DFT results

MACE-MPA-0 (machine-learned potential) predicts that beta-MgSO4 has an average volume per atom of 11.7 A^3/atom. Experiment gives it a volume of 11.39 Å³/atom (300 K, diffraction).

PBE gives ZnSn3S4 (No. 166) an average volume per atom of 22.8 A^3/atom.

PBEsol gives tistarite (Ti2O3) an average volume per atom of 10.2 A^3/atom. As measured, it has a volume of 10.44 Å³/atom (diffraction).

SevenNet-0+D3(BJ) (machine-learned potential) predicts that Sr2GaTaO6 (No. 12) has an average volume per atom of 12.4 A^3/atom. Experiment gives Sr2GaTaO6 (I4/m) a volume of 12.27 Å³/atom (298 K, diffraction).

PW91 predicts that CuPdNiIn (F-43m) has an average volume per atom of 14.8 A^3/atom.

PBE gives hcp Au (No. 194) (under biaxial strain of +1.6% in the (11-20) plane) an average volume per atom of 18.1 A^3/atom. Experimentally, unstrained Au (P63/mmc) has a volume of 17.77 Å³/atom (diffraction).

PBE predicts that Pb2TiSnO6 (P4/mmm) (at 2.5 GPa) has an average volume per atom of 13.1 A^3/atom.

r2SCAN predicts that ordered LuGa0.5Al0.5O3 (No. 146) has an average volume per atom of 10.6 A^3/atom.